First-principles data

| compound | space group | system | experimental value | theory | remark | result |
|---|---|---|---|---|---|---|
| GeSSe | P3m1 | two-dimensional (2D) nanosheet, 2L | - | HSE06 | doubtful: the step to a band edge, which was taken from another method's bands, may not hold here | theoretical band gap 0.57 eV |
| AlIn2O6Sc | R3 | - | - | PBEsol | - | theoretical band gap 2.65 eV |
| ordered Bi2S1.5Se1.5 | C2/m | - | - | PBE+D3 | - | hole mass (harmonic mean over directions) 0.168 m_e |
| ordered Cd0.6Hg0.4S0.6Se0.4 | R3m | neutral Hg-on-Se antisite defect (next to 4 Hg), 40-atom supercell | - | r²SCAN | doubtful | theoretical gap between filled and empty levels 0.083 eV |
| AuBiCuSn | P3m1 | (11-20) facet, 6.5 Å thick | - | r²SCAN | - | density of states within about 0.2 eV of the Fermi level 0.523 states/eV per atom |
| CoFe4Ni3 | Cmmm | - | - | r²SCAN | - | density of states within about 0.4 eV of the Fermi level 0.753 states/eV per atom; spin polarisation near the Fermi level -64.57 %; largest spin moment on one atom 2.951 μB |
| K2Te | Immm | Sb substituting for Te, under +1% of biaxial strain in the (110) plane, 1 in 8 | - | PBE | - | net spin moment of the cell 1 μB; largest spin moment on one atom 0.253 μB |
| TiGeSi | F222 | (110) surface, 6.4 Å film | - | LDA | - | work function 4.76 eV |
| Ge2MoSi4W2 | Imm2 | (110) facet, 9.3 Å thick | - | PET-OMAD-S (machine-learned potential) | - | surface energy 2.47 J/m² |
| FePt | - | slab model of the (110) surface, about 8 Å thick, with cobalt in place of the outermost iron | - | PBEsol | - | mean distance to the nearest neighbour 2.540 Å; height between the outermost atoms 5.602 Å; distance from a replaced site to the nearest atom of the rest of the film 2.520 Å |
| CuLiS | P6_3/mmc | (11-20) facet, 5.8 Å thick | - | B3LYP | - | theoretical smallest direct gap 3.965 eV |
| Al2Cu | Pmmm | (110) facet, 6.5 Å thick | - | AM05 | - | work function 4.14 eV |
| c-Si | - | (111) facet, slab thickness 15.7 Å, H-passivated | - | revPBE | - | electron affinity 3.77 eV |
| Sn2Si3Ge5 | Cm | Ga substituting for Sn (site 1 of 2), 1 in 6 | - | PET-OMat-S (machine-learned potential) | - | substitution energy -0.21 eV |
| CuNd2O4 | I4/mmm | (100) facet, 3.9 Å thick | - | r²SCAN | - | density of states within about 0.2 eV of the Fermi level 0.553 states/eV per atom; spin polarisation near the Fermi level 72.33 %; largest spin moment on one atom 2.575 μB |
| GeCSi6 | R3 | Ga substituting for Ge, 1 in 4 | - | PET-MAD-S 1.6 (machine-learned potential) | - | substitution energy -0.04 eV |
| ordered NiGe0.5Si0.5 | Pmm2 | - | - | PW91 | doubtful: it includes the strain energy of another functional's geometry | energy of formation -0.28 eV per atom |
| hexagonal GaTe | P6_3/mmc | two-dimensional (2D) nanosheet, 3L | - | PBE+D3(BJ) | - | cleavage energy 0.32 J/m² |
| Al4CuTi | I4/mmm | Ge atom occupying an Al lattice site, 6.25% Ge-doped | - | PBEsol | doubtful | density of states within about 0.4 eV of the Fermi level 0.671 states/eV per atom |
| ordered Hf0.5Ti0.5O2 | P2/c | (001) facet, 10.1 Å thick | - | PBE | - | ionization potential 6.02 eV |
| Ba2I2O | Ibam | Se atom occupying an I lattice site, 25% Se-doped | - | HSE06@PBE | - | theoretical widest gap near the Fermi level 2.454 eV; theoretical gap between filled and empty levels 1.135 eV; net spin moment of the cell 1 μB; largest spin moment on one atom 0.307 μB |
| ordered In0.25Ga0.75Se0.75S0.25 | P3m1 | neutral S self-interstitial, 32-atom supercell | - | HSE06@PBE | - | theoretical widest gap near the Fermi level 1.222 eV; theoretical gap between filled and empty levels 1.222 eV |
| CoPd | R-3m | (11-20) facet, 5.4 Å thick | - | LDA | - | work function 4.67 eV |
| AgCuNi4Sn2 | R-3m | - | - | PBEsol | - | lattice constant a 4.233 Å; lattice constant c 20.84 Å |
| bcc Au | - | (110) facet, 11.7 Å thick | Au (fcc, Fm-3m): work function = 5.37 eV ((110) face) | PBE | - | work function 5.20 eV |
| SnSiGe2 | P3m1 | (11-20) surface, 4.1 Å film, hydrogen-capped | - | PBEsol | - | surface energy relative to the bulk and H2 molecules 0.284 J/m² |
| 4H-CSi | - | (10-10) facet, slab thickness 5.3 Å, H-passivated | - | HSE06@PBE | - | ionization potential 5.73 eV |
| 1T-SSeSn | - | two-dimensional (2D) nanosheet, 2L | - | HSE06@PBE | - | theoretical smallest direct gap 1.866 eV |
| ordered ZnSn0.5Si0.5N2 | Pc | - | - | PET-OMat-S (machine-learned potential) | - | bulk modulus 156 GPa |
| HfO8Si2Th | I-4m2 | - | - | r2SCAN+rVV10 | - | energy of formation -3.52 eV per atom |
| ordered In0.75Ga0.25Se0.75S0.25 | - | two-dimensional (2D) nanosheet | - | LDA | doubtful | electron affinity 4.67 eV |
| L10 CuPd | - | - | CuPd (Pm-3m): volume = 13.34 Å³/atom (diffraction) | r²SCAN | - | volume 13.3 Å³ per atom |